{"compound": "beta-CuCNS", "space_group": "#186", "method": "mBEEF", "computed min. direct gap [eV]": 2.672, "expt.": "CuCNS (rhombohedral beta-CuCNS, R3m): smallest direct gap = 3.84 eV (film, UV-vis absorption)"}
{"compound": "La3CuSnSe7", "space_group": "#173", "method": "PET-OMat-S (machine-learned potential)", "V/N [Å³/atom]": 26.8}
{"compound": "Rb3RhO4", "space_group": "#139", "system": "-2% [100] uniaxial strain", "method": "v2-sregTM", "near-Fermi-level density of states (DOS, window half-width ≈ 0.2 eV) [states/eV per atom]": 0.334, "electron spin polarization in an energy window around EF [%]": 99.44, "largest atomic spin magnetic moment [μ_B]": 0.913}
{"compound": "NaAuS2", "space_group": "#12", "method": "HSE06", "computed VBM–CBM gap [eV]": 0.75}
{"compound": "Ru2CoAl4", "space_group": "P4/mmm", "method": "MACE-MPA-0 (machine-learned potential)", "bulk modulus B [GPa]": 167}
{"compound": "HfRuGe", "space_group": "#187", "method": "r2SCAN", "V/N [Å³/atom]": 16.5}
{"compound": "VScO3", "space_group": "#194", "method": "HSE06", "largest atomic spin magnetic moment [μ_B]": 1.910}
{"compound": "Hf2PtS6", "space_group": "#148", "method": "TASK", "remark": "doubtful", "electron effective mass m* [mₑ]": 1.42}